| Formula | Space group | System | expt. | Method | Remark | Result |
|---|---|---|---|---|---|---|
| B1 lithium chloride | - | Zn-on-Li substitution (ZnLi), 1 in 27 | - | DFT-LDA | - | total spin magnetic moment of the cell 0.993 Bohr magnetons; largest on-site spin moment 0.418 Bohr magnetons |
| Al3Ga5N8 | Cm, No. 8 | Cd-on-Ga substitution (CdGa) (site 3 of 4), 1 in 10 | - | PBE+D3 | doubtful | total spin magnetic moment of the cell 0.124 Bohr magnetons; largest on-site spin moment 0.050 Bohr magnetons |
| Al2LiNaS4(11-20) surface | P3m1, No. 156 | 9.6 Å film | - | GGA-PBEsol | doubtful: it includes the strain energy of another functional's geometry | surface energy σ 0.10 J/m^2 |
| FeB-type TiSi | Pnma | Mg substituting for Ti, 25% Mg | - | r²SCAN | - | electronic DOS in a window of about ±0.4 eV centered on the Fermi energy 0.503 states/eV per atom |
| Zn3Cd2S3Se2(11-20) surface | R3m, No. 160 | 3.9 Å film | - | DFT-LDA | - | mean NN distance 2.319 Å; slab thickness d between the centres of the outermost atoms 2.480 Å; shortest interatomic contact 2.216 Å |
| HfNiGeSi | Pmn21 | - | - | PET-OMat-S (machine-learned potential) | - | heat of formation -0.42 eV per atom |
| Ti3HfO8 | Immm, No. 71 | - | - | GGA-PBEsol | - | volume per atom 10.9 Å3/atom |
| Re3Co | P63/mmc | (10-10) surface, 4.6 Å film | - | GGA-PBE | doubtful: it includes the strain energy of another functional's geometry | surface energy σ 3.17 J/m^2 |
| Bi3Sb3Se4Te5 | Cm, No. 8 | - | - | MACE-MPA-0+D3(BJ) (machine-learned potential) | - | bulk elastic modulus 33 GPa |
| tetratantalum hafnium pentacarbide | R-3m, No. 166 | neutral C vacancy (VC) (site 1 of 3), 40-atom cell, from the pure elements | - | GGA-PBEsol | - | energy of formation 1.21 eV |
| cubic CsPbF3 | Pm-3m | - | volume = 21.77 Å³/atom (diffraction) | GGA-PBE | - | volume per atom 23.5 Å3/atom |
| Al12Mo2NbTa | Pmmm, No. 47 | neutral Al-on-Mo antisite (AlMo), 32-atom cell, from the pure elements | - | r²SCAN | - | energy of formation 2.24 eV |
| Al3ScN4 | Pm-3m, No. 221 | O-on-N substitution (ON) (next to 6 Al), 6.25% O | - | GGA-PBE | - | lattice parameter a 4.224 Å; doped-site bond distance d_avg, averaged over the 6 nearest neighbours 2.183 Å; change in average atomic volume 0.333 % |
| Nb | I4/mmm | neutral Nb interstitial, under +1.5% of biaxial strain in the (001) plane, 32-atom cell | - | GGA-PBEsol | - | maximum change in position of a host atom 1.153 Å |
| LaI2 | I4/mmm | - | - | PBE+D3(BJ) | - | electronic DOS in a window of about ±0.2 eV centered on the Fermi energy 0.387 states/eV per atom; average band velocity magnitude at EF 4.501 10⁵ m/s |
| BiSnSbTe4 | R3m, No. 160 | - | - | DFT-LDA | - | minimum optical phonon frequency ω_min at the Γ point (imaginary modes negative) 35.52 cm⁻¹ |